DFT results

Compound & Symmetry & System & Theory & Remark & Result & observed \\
\hline
L12 TaCo$_3$ & Pm$\bar{3}$m, cubic & under uniaxial strain of +2% in the [001] direction, other dimensions fixed & DFT (PBEsol) & - & DOS within ~0.2 eV of E$_F$ 1.014 states/eV per atom; average band velocity magnitude at E$_F$ 2.470 10⁵ m/s; directionally averaged bare plasma frequency 4.313 eV; in-plane Drude plasma frequency 4.304 eV; intraband plasma energy for polarisation parallel to the c axis 4.331 eV; product of resistivity and electron mean free path, averaged over directions 9.540 10⁻¹⁶ Ω m² & - \\
rhombohedral NaSbN$_2$ & R$\bar{3}$m, rhombohedral & - & DFT (PBEsol) & - & average electron effective mass 0.19 m_0 & - \\
cubic Zr$_3$NbC$_4$ & Pm$\bar{3}$m, cubic & - & DFT (LDA) & - & V/N 12.0 Å^3/atom & - \\
TiS2 & I41/amd & - & DFT (PBE) & doubtful: it includes the strain energy of another functional's geometry & formation enthalpy -1.14 eV atom⁻¹ & TiS2 (P-3m1): formation enthalpy -407 kJ/mol (powder, thermochemical tables of Kubaschewski et al.) \\
GaP (gallium(III) phosphide) & - & biaxially strained by -0.75% in the (001) plane & PBEsol0 & - & calculated minimum vertical band gap 3.533 eV & unstrained GaP (zincblende, F-43m): smallest direct gap 2.78 eV (300 K, at zone centre) \\
tetragonal Ta$_2$CuAl$_5$ & P4/mmm, tetragonal & - & DFT (PBEsol) & - & V/N 15.4 Å^3/atom & - \\
tetragonal Sr$_2$SO & P4/mmm, tetragonal & - & DFT (PBEsol) & - & θ$_D$ from the mean sound velocity 374.7 K & - \\
tetragonal AgMo$_3$ & P4/mmm, tetragonal & - & EAM (force field) & doubtful: it relaxed to a cell whose proportions differ from the given one's by over 8% & lowest optical-branch frequency at the BZ center (negative for an imaginary mode) 137.0 cm^-1 & - \\